## TiV$_4$Cr (C2/m, No. 12), neutral Ti-site vacancy, calculated in a cell of 24 atoms
r²SCAN results
electronic density of states near the Fermi level (within about 0.4 eV): 1.371 states/eV per atom

## YAu$_8$Al$_2$ (C2/m, No. 12), (110) slab, 4.0 Å thin film
GGA-PBEsol results
electronic density of states near the Fermi level (within about 0.2 eV): 0.418 states/eV per atom

## ScAlO$_3$ perovskite, (100) slab, 10.4 Å thin film
HSE results
calculated bandgap energy: 4.9 eV

## In2TeSe (Cm), sheet, 4 layers
HISS results
CBM effective mass: 0.27 mₑ

## MgAgSb (I-4c2)
GGA-PBEsol results
formation enthalpy: -0.2 eV/atom

## Ti$_2$Al$_5$ (I4/mmm, No. 139), substitutional vanadium on the Ti site, 1/10 substitution
r²SCAN results
a-axis length: 2.821 Å
c: 28.26 Å
⟨d⟩ from the doped site to its 12 NNs: 2.818 Å
volumetric strain based on volume per atom: -0.740 %

## V$_8$Al (I4/mmm, No. 139), (110) slab, 12.6 Å thin film
r²SCAN results
specific surface energy: 2.9 J m⁻²

## BaSr$_4$Ca$_8$ (C2/m, No. 12), (100) slab, 18.9 Å thin film
DFT-LDA results
electronic density of states near the Fermi level (within about 0.2 eV): 1.347 states/eV per atom

## Ba$_3$MgY$_3$Se$_8$ (R$\bar{3}$m, No. 166), substitutional Br on the Se site (6-fold site), 1/16 substitution
GGA-PBEsol results
electronic density of states near the Fermi level (within about 0.4 eV): 0.237 states/eV per atom

## BaSe$_3$ (Cmcm, No. 63), (001) slab, 8.8 Å thin film
HSE results
calculated lowest direct band-gap energy E$_{dir}$: 1.499 eV
measured: bulk BaSe3 (P-421m): smallest direct gap 1.7 eV (powder, optical absorption edge)

## InGa$_5$Te$_3$Se$_3$ (Cm, No. 8), 2D form, layer count 2
r2SCAN+D3(BJ)+SOC results
remark: doubtful
EA: 3.5 eV

## Mg$_5$HfAu$_6$ (C2/m, No. 12), (100) slab, 13.9 Å thin film
HSE results
calculated bandgap energy: 0.0 eV

## Ba2Au7Bi (P-4m2), Sb substituting for Bi, 1 in 4
r2SCAN+rVV10 results
electronic density of states near the Fermi level (within about 0.4 eV): 0.308 states/eV per atom

## D03 Fe$_3$Ge, (110) slab, 6.0 Å thin film
GGA-PBEsol results
vacuum work function: 4.8 eV

## LaSc$_3$Al$_8$ (P3m1, No. 156), substitutional Hf on the Sc site (next to 12 Al, 1 La and 3 Sc), 1/9 substitution
r2SCAN+SOC results
remark: doubtful: it includes the strain energy of another functional's geometry
energy of substitution: 0.2 eV

## L12 Co$_3$Pd, (111) slab, 4.1 Å thin film
GGA-PBEsol results
electronic density of states near the Fermi level (within about 0.2 eV): 1.083 states/eV per atom
DOS spin polarization near E$_F$: -77.89 %
highest spin magnetic moment among all atomic sites: 1.792 μB